Computed values

At the LDA level, GaAl2Sb3 (space group Imm2) shows a calculated smallest valence-to-conduction band gap at the same k-point of 0.957 eV.
At the HSE06 level, LaBrClI (space group No. 6) (+2.25% [100]/[010] shear strain) shows a calculated smallest valence-to-conduction band gap at the same k-point of 3.915 eV, an E(ε) − E(0) of 1.021 meV atom⁻¹ and a τ of 0.449 GPa.
At the HSE06 level, Pb2HfOS3 (space group Immm) shows a calculated smallest valence-to-conduction band gap at the same k-point of 1.878 eV.
According to TM, Zn2GeSiN4 (space group No. 121) has a calculated smallest valence-to-conduction band gap at the same k-point of 1.879 eV.
According to HSE06, InGa3Al3P7 (space group R3m) has a calculated smallest valence-to-conduction band gap at the same k-point of 2.083 eV.
Experimentally, SnS0.8Se0.2 (alloy, orthorhombic, Pnma) has a smallest direct gap of 1.2 eV (film, UV-Vis transmission). At the HSE06 level, ordered SnS0.8Se0.2 (space group No. 139) (at the lattice parameters of Pb5S4Se) shows a calculated smallest valence-to-conduction band gap at the same k-point of 0.241 eV.
According to HSE06, LuCoH6 (space group R-3m) (on the lattice of LaCoH6) has a calculated smallest valence-to-conduction band gap at the same k-point of 3.553 eV.
According to vdW-DF3-opt2, HgF (space group No. 139) has a calculated smallest valence-to-conduction band gap at the same k-point of 2.452 eV.
At the DD-r²SCANH level, LiGeN (space group No. 186) shows a calculated smallest valence-to-conduction band gap at the same k-point of 3.497 eV.
At the PBEsol level, Pb2GeSiO8 (space group No. 12) (at the lattice parameters of Sn2GeSiO8) (remark: doubtful: a control may not isolate what it is meant to, or may not be quite as described) shows a calculated smallest valence-to-conduction band gap at the same k-point of 1.255 eV.
At the HSE06 level, YScIn2N4 (space group P4mm) (-3% uniaxial strain along [001], other dimensions held) shows a calculated smallest valence-to-conduction band gap at the same k-point of 1.733 eV.
According to HSE06, BeHg3S2Se2 (space group No. 42) (+2% biaxial strain in (001), no Poisson relaxation) has a calculated smallest valence-to-conduction band gap at the same k-point of 0.975 eV, an E(ε) − E(0) of 7.476 meV atom⁻¹ and an average in-plane stress (tensile positive) of 2.381 GPa.
At the PBEsol level, 2H-YCuO2 (space group P63/mmc) (+1.2% shear strain between [11-20] and [1-100]) shows a calculated smallest valence-to-conduction band gap at the same k-point of 2.736 eV.
According to GW (G0W0 from PBE), CaBiS2Br (space group C2/m) (+1% biaxial strain in the (010) plane) has a calculated smallest valence-to-conduction band gap at the same k-point of 3.256 eV.
In the lab, HfS3 (monoclinic ZrSe3-type, P21/m) shows a smallest direct gap of 2.3 eV (nanostructure, UV-vis-NIR absorption). At the HSE06+D3 level, HfS3 (space group P21/m) (+3% uniaxial strain along [100], other dimensions held) shows a calculated smallest valence-to-conduction band gap at the same k-point of 1.954 eV, an E(ε) − E(0) of 5.540 meV atom⁻¹ and a uniaxial stress (tension positive) of 2.876 GPa.
In the lab, SiO2 (P42/mnm) shows an optical gap of 8.75 eV (single crystal, 290 K, optical absorption threshold). According to LDA, alpha-quartz SiO2 has a calculated smallest valence-to-conduction band gap at the same k-point of 6.114 eV.
At the HISS+SOC level, CsTaO3 (space group Pm-3m) shows a calculated smallest valence-to-conduction band gap at the same k-point of 3.408 eV.
At the LDA level, LuGe2TaO8 (space group No. 82) shows a calculated smallest valence-to-conduction band gap at the same k-point of 3.410 eV.
At the HISS+SOC level, Mg4SnSe2Te3 (space group R3m) (-2% biaxial strain in the (0001) plane) shows a calculated smallest valence-to-conduction band gap at the same k-point of 1.886 eV, an E(ε) − E(0) of 6.736 meV atom⁻¹ and an average in-plane stress (tensile positive) of -2.216 GPa.
At the HSE06 level, L21 NbRu2Al (biaxially strained by +1% in the (001) plane) (remark: doubtful) shows a calculated smallest valence-to-conduction band gap at the same k-point of 0.545 eV.
In the lab, CaO (Fm-3m) shows a smallest direct gap of 6.88 eV (NaCl structure, 2 K, at X). According to PBEsol, rock-salt CaO (space group No. 225) has a calculated smallest valence-to-conduction band gap at the same k-point of 3.923 eV.
At the PBEsol0 level, Sr4ZnCdAs4 (space group No. 8) (at the lattice parameters of Ca4ZnCdAs4) shows a calculated smallest valence-to-conduction band gap at the same k-point of 2.055 eV.
According to r2SCAN, CdInGaSe2Te2 (space group C2) (+2.4% uniaxial strain along [001], other dimensions held) has a calculated smallest valence-to-conduction band gap at the same k-point of 1.365 eV.
According to HSE06, Cs2RbRhF6 (space group No. 148) (+2.25% [11-20]/[0001] shear strain) has a calculated smallest valence-to-conduction band gap at the same k-point of 4.716 eV.
At the AM05 level, Ga3AlPAs3 (space group No. 156) (biaxially strained by -2% in the (0001) plane) shows a calculated smallest valence-to-conduction band gap at the same k-point of 1.047 eV.
At the HSE06+D3(BJ) level, SbNTe (space group No. 14) (+3% biaxial strain in (001), no Poisson relaxation) (remark: doubtful: the cell isn't fully relaxed) shows a calculated smallest valence-to-conduction band gap at the same k-point of 1.404 eV and an average in-plane stress (tensile positive) of 0.442 GPa.
At the HSE06 level, ZnCdSn2P3As (space group No. 1) (biaxially strained by +2% in the (001) plane) shows a calculated smallest valence-to-conduction band gap at the same k-point of 0.968 eV, an E(ε) − E(0) of 5.581 meV atom⁻¹ and an average in-plane stress (tensile positive) of 1.766 GPa.
According to HSE06, Cs2B2ZrO6 (space group R-3m) has a calculated smallest valence-to-conduction band gap at the same k-point of 5.211 eV.
As measured, unstrained Ag3PS4 (Pmn21) has a band gap of 2.43 eV (powder, diffuse reflectance). At the SCAN+rVV10 level, Ag3PS4 (space group Pmn21) (-0.5% biaxial strain in the (100) plane) shows a calculated smallest valence-to-conduction band gap at the same k-point of 1.487 eV.
According to HSE06, Sc2YGaN4 (space group No. 12) has a calculated smallest valence-to-conduction band gap at the same k-point of 2.196 eV, a m_h* (harmonic average over directions) of 0.459 m_0, a Voigt–Reuss–Hill shear modulus of 119.7 GPa, an isotropic Young's modulus in the Voigt–Reuss–Hill (VRH) scheme of 298.8 GPa, a Hill-averaged Poisson ratio of 0.248 and a polycrystalline longitudinal elastic wave velocity v_l of 8.142 km s⁻¹.
According to HSE06, tetragonal CaWO4 (-1% strain applied along the [001] axis) has a calculated smallest valence-to-conduction band gap at the same k-point of 5.824 eV, an E(ε) − E(0) of 0.435 meV atom⁻¹ and a uniaxial stress (tension positive) of -1.082 GPa.
Measurements on In0.5Al0.5P (zincblende random alloy, F-43m) find a smallest direct gap of 2.6 eV (film, low-temperature optical absorption). At the LDA level, InAlP2 (space group Pmm2) shows a calculated smallest valence-to-conduction band gap at the same k-point of 1.347 eV.